Calculated properties

In1 Ir1 Li1 Nb1 (space group F-43m); HSEsol; calculated bandgap 1.10 eV
Co2 Ta3 W1 (space group Fmm2), biaxial ε∥ = +0.75%, (001) plane; r2SCAN; calculated bandgap 0.00 eV
Co3 Fe2 Sn1 (space group P-3m1); HSE06; calculated bandgap 0.00 eV
As1 Cd2 O6 Y1 (space group R3); MGGAC; calculated bandgap 2.86 eV
C1 Nb2 Zn1 (space group P63/mmc); HSE06; calculated bandgap 0.00 eV
vacancy-ordered double perovskite Cs2ZrBr6 (space group Fm-3m); mTASK; calculated bandgap 4.06 eV; vs experiment: Cs2ZrBr6 (Fm-3m): optical gap = 3.76 eV (nanostructure, UV-visible absorption onset)
ordered CaS0.75Se0.25 (space group P4/mmm); r2SCAN+SOC; calculated bandgap 2.59 eV
Ca6 Hf1 O8 (space group Fm-3m); AM05; calculated bandgap 4.12 eV